DFT results

tetragonal thallium indium selenide, temperature: 300; Boltzmann equation in PET-MAD, on a structure that the potential relaxed and DFT didn't; mean relative phonon linewidth at 300 K (BTE, machine-learning potential) 21.90 %
Sr21Nd6O26 (space group I4/mmm); DFT-r2SCAN; shear modulus μ 60 GPa; Young's modulus of elasticity 150 GPa
TaWB (space group Ima2), gap: HSE06, wavelength: 365, period: 100, width: 30, height: 150; Meep, on PBEsol; wire-grid PER at 365 nm 41.4 dB; wire-grid transmittance T at λ = 365 nm 63 %
Tl2SrTiSe4 (space group P21212), (010) face; r2SCAN+rVV10; surface energy 0.36 J/m²
ZnGe3As2 (space group I-4m2); DFT-HSE06; E_f -0.12 eV per atom
Sc8O7N (space group Pmmm), (103) surface; DFT-r2SCAN; surface energy 1.31 J/m²
thoreaulite (SnTa2O6); r2SCANh; volume per atom 12.9 Å³ per atom; vs expt.: SnTa2O6 (Cc): volume 12.85 Å³/atom (diffraction)
NiP3 (nickel triphosphide) (space group Im-3); DFT-r2SCAN; r2SCAN resistivity of a square wire of width 8 nm at 300 K 87.2 μΩ-cm
YAl3O6 (space group Cmcm); DFT-r2SCAN; volume per atom 10.9 Å³ per atom
HgBS (space group P-3m1); r2SCAN+rVV10; mass per unit volume 7.68 g/cm³; E_compound − E_competing phases 32 meV atom⁻¹; E_coh per atom 3.67 eV per atom; density of states at the Fermi level 0.13 per eV per atom
CuBe2GaS4 (space group I-4), carriers: electrons; a thermal average over PBEsol's bands (fitted to HSE06's); conduction-band conductivity mass m*σ based on HSE06 band energies 0.514 m0
Rh3PbGe2 (space group P6/mmm); DFT-r2SCAN; magnetic moment per atom 0.00 μB per atom